Computed values

Formula  Space group  Case  Method  Remark  Result  experiment
trigonal BiSbTe3  P3m1  arsenic replacing tellurium (AsTe) (site 6 of 9), 3.7% As-doped  r2SCAN+D3(BJ)  -  lattice constant a 4.320 Å; lattice constant c 30.84 Å; mean distance from the doped site to its 6 nearest neighbours 3.058 Å; change in volume per atom -1.611 %  -
WSiC2  P63mc  -  DFT-PBEsol  -  lattice constant a 3.089 Å; lattice constant c 11.19 Å  -
rhombohedral CsCrS2  R-3m  bromine replacing sulfur (BrS), 1 in every 14 substituted  DFT (r2SCAN)  -  lattice constant a 3.758 Å; lattice constant c 23.27 Å; mean distance from the doped site to its 3 nearest neighbours 2.762 Å; change in volume per atom 2.565 %  -
TaSiC2  P3m1  -  DFT-PBEsol  -  lattice constant a 3.195 Å; lattice constant c 5.516 Å  -
HfSnO4  Cmmm  F substituting for O (next to 2 Hf and 1 Sn), under +3% of biaxial strain in the (001) plane ({001} on the underlying tetragonal axes), 25% F  DFT-PBEsol  -  lattice constant a 6.977 Å; lattice constant b 7.029 Å; lattice constant c 3.363 Å; mean distance from the doped site to its 3 nearest neighbours 2.241 Å; change in volume per atom 6.816 %  -
orthorhombic AlPb2TaO6  Pmm2  -  DFT (r2SCAN)  -  lattice constant a 3.953 Å; lattice constant b 7.836 Å; lattice constant c 3.956 Å  -
monoclinic Pb3SnI8  P2/m  -  PBE+D3(BJ)  -  lattice constant a 7.522 Å; lattice constant b 4.532 Å; lattice constant c 14.86 Å; density 5.812 g/cm³; mean distance to the nearest neighbour 3.219 Å; β of the conventional cell 98.01 °  -
defect chalcopyrite ZnGa2S4  I-4  -  DFT-PBEsol  -  lattice constant a 5.255 Å; lattice constant c 10.32 Å  a = 5.274, c = 10.44 Å (thiogallate)
monoclinic SnGe4  Cm  -  DFT-PBEsol  -  lattice constant a 7.179 Å; lattice constant b 4.147 Å; lattice constant c 17.10 Å  -
bcc elemental iron  -  -  DFT-PBE  -  lattice constant a 2.832 Å  a = 2.866 Å (α)
Si5C  C2/m  As substituting for Si (site 1 of 5), 1 in 20  DFT-PBE  doubtful  lattice constant a 18.72 Å; lattice constant b 3.634 Å; change in volume per atom 0.791 %  -
hexagonal Ti3V2Si3  P6_3/mcm  -  DFT-PBEsol  -  lattice constant a 7.273 Å; lattice constant c 4.891 Å  -
rhombohedral potassium lutetium sulfide  R-3m  -  DFT (r2SCAN)  -  lattice constant a 3.956 Å; lattice constant c 21.91 Å; density 4.668 g/cm³; mean distance to the nearest neighbour 2.824 Å; shortest distance between two atoms 2.709 Å  a = 3.947 Å
orthorhombic Re2MoO9  Cmmm  -  DFT-PBE  -  lattice constant a 7.374 Å; lattice constant b 12.85 Å; lattice constant c 3.788 Å  -
Pd5InAs  P4/mmm  Pt substituting for Pd (12-fold site), 1 in 20  DFT-PBEsol  -  lattice constant a 3.987 Å; lattice constant c 6.976 Å; mean distance from the doped site to its 12 nearest neighbours 2.828 Å; change in volume per atom 0.108 %  -
orthorhombic In2Al2N3P  Pmm2  magnesium replacing aluminum (MgAl) (next to 2 N), 1 in every 8 substituted  DFT-PBEsol  -  lattice constant a 3.402 Å; lattice constant b 3.506 Å; lattice constant c 10.03 Å; mean distance from the doped site to its 2 nearest neighbours 2.097 Å; change in volume per atom 0.686 %  -
NbMo3N4  P-6m2  W substituting for Nb, 1 in 4  DFT-PBEsol  -  lattice constant a 2.853 Å; lattice constant c 11.33 Å; mean distance from the doped site to its 6 nearest neighbours 2.148 Å; change in volume per atom -0.403 %  -
InGaZnO4  R3m  Cd substituting for Ga, 1 in 4  DFT (LDA)  -  lattice constant a 3.322 Å; lattice constant c 25.49 Å; mean distance from the doped site to its 5 nearest neighbours 2.105 Å; change in volume per atom 2.723 %  -
CdHgZnSe3  Imm2  Bi substituting for Hg, 1 in 5  DFT-PBEsol  -  lattice constant a 4.184 Å; lattice constant b 4.205 Å; lattice constant c 18.40 Å; mean distance from the doped site to its 4 nearest neighbours 2.840 Å; change in volume per atom 2.222 %  -
sederholmite (nickel monoselenide)  -  aluminum replacing nickel (AlNi), 1 in every 16 substituted  DFT-PBEsol  -  lattice constant a 3.679 Å; lattice constant c 5.109 Å; mean distance from the doped site to its 8 nearest neighbours 2.553 Å; change in volume per atom 1.612 %  -
trigonal InAlPSb  P3m1  silicon replacing phosphorus (SiP), 25% Si-doped  DFT-PBE  -  lattice constant a 4.290 Å; lattice constant c 7.151 Å; mean distance from the doped site to its 4 nearest neighbours 2.549 Å; change in volume per atom 0.862 %  -
trigonal ScInAlN3  P3m1  oxygen replacing nitrogen (ON) (site 5 of 6), 1 in every 24 substituted  DFT-PBE  -  lattice constant a 3.139 Å; lattice constant c 15.46 Å; mean distance from the doped site to its 6 nearest neighbours 2.269 Å; change in volume per atom -0.159 %  -
cubic RhAl2  Fm-3m  silicon replacing aluminum (SiAl), 1 in every 16 substituted  DFT (r2SCAN)  -  lattice constant a 5.812 Å; mean distance from the doped site to its 4 nearest neighbours 2.427 Å; change in volume per atom -0.711 %  -
fcc nickel  -  substitutional iron (FeNi), 1 in every 27 substituted  DFT-PBEsol  -  lattice constant a 3.465 Å; mean distance from the doped site to its 12 nearest neighbours 2.444 Å; change in volume per atom 0.268 %  -
monoclinic Pt2GeSi  Pm  -  DFT (r2SCAN)  -  lattice constant a 8.315 Å; lattice constant b 3.647 Å; lattice constant c 8.327 Å  -
Li2PdAl  F-43m  Zn substituting for Al, 1 in 8  DFT-PBE  -  lattice constant a 6.101 Å; mean distance from the doped site to its 8 nearest neighbours 2.643 Å; change in volume per atom -0.025 %  -
SnBiSbTe4  -  sheet  DFT-PBE  -  lattice constant a 4.411 Å; lattice constant b 7.648 Å; mean distance to the nearest neighbour 3.105 Å; height between the outermost atoms 11.23 Å; mean distance from Sn to its 6 nearest neighbours 3.179 Å  -
Ni3In2Bi2  C2/m  -  DFT-PBE  -  lattice constant a 12.90 Å; lattice constant b 4.179 Å; lattice constant c 5.526 Å; density 9.693 g/cm³; mean distance to the nearest neighbour 2.649 Å; β of the conventional cell 108.6 °  -
zinc-blende GaN  F-43m  S substituting for N, 1 in 16  DFT-PBE  -  lattice constant a 4.621 Å; mean distance from the doped site to its 4 nearest neighbours 2.315 Å; change in volume per atom 4.818 %  -
rhombohedral Zn2SeTe  R3m  bismuth replacing selenium (BiSe), 25% Bi-doped  DFT-PBEsol  -  lattice constant a 4.216 Å; lattice constant c 20.18 Å; mean distance from the doped site to its 4 nearest neighbours 2.633 Å; change in volume per atom 3.515 %  -
monoclinic Mo4SSe4Te3  Pm  antimony replacing tellurium (SbTe) (site 3 of 3), 1 in every 6 substituted  rVV10  -  lattice constant a 5.918 Å; lattice constant b 3.390 Å; lattice constant c 13.67 Å; mean distance from the doped site to its 3 nearest neighbours 2.826 Å; change in volume per atom -0.609 %  -
tetragonal Ge3C  P-4m2  aluminum replacing carbon (AlC), 1 in every 8 substituted  DFT-PBEsol  -  lattice constant a 3.662 Å; lattice constant c 10.52 Å; mean distance from the doped site to its 4 nearest neighbours 2.378 Å; change in volume per atom 4.556 %  -